Computed values

When Pb2O3 in #31 is calculated with r2SCAN+rVV10, the atomic volume is 17 Å^3/atom. When Pb2O3 (P21/c) is measured, the volume is 15.28 Å³/atom (diffraction). We ran r2SCAN meta-GGA on CaNi3Pt2 in #191 and found that its enthalpy of formation is -0.3 eV atom⁻¹. We ran HSE06 hybrid DFT on FrTlY2Te4 in #10 and found that its calculated smallest direct gap is 1.85 eV. We ran DFT (PBE) on Li3CoAl in #99 and found that its enthalpy of formation is -0.2 eV atom⁻¹.